Simulation summary

NbSeS (R3m), 4 + 4 superlattice
functional: rVV10
calculated band gap: 0.00 eV

CdSnN2 (I-42d)
functional: DFT-r2SCAN
calculated band gap: 0.00 eV

Ca2Ni3CuSiGe (P3m1, trigonal), 1 + 1 superlattice
functional: DFT-r2SCAN
calculated band gap: 0.00 eV

Ti3Pt (Pm-3n, cubic)
functional: DFT-HSE06
calculated band gap: 0.00 eV
lab value: band gap = 0 eV (a metal, no gap)

YLuNb2O8 (P-1, triclinic), 2 + 2 superlattice
functional: DFT-PBEsol
calculated band gap: 3.54 eV

GaTeSiAs, two-dimensional structure, two layers, turned 180°, Te over As
functional: HSE06+D3
calculated band gap: 1.48 eV

Ca2SnPbAsP (P4mm), 1 + 1 superlattice
functional: DFT-HSE06
calculated band gap: 0.00 eV

BaCa2Zn2CdIn (R-3m, rhombohedral), 2 + 2 superlattice
functional: rev-vdW-DF2
calculated band gap: 0.00 eV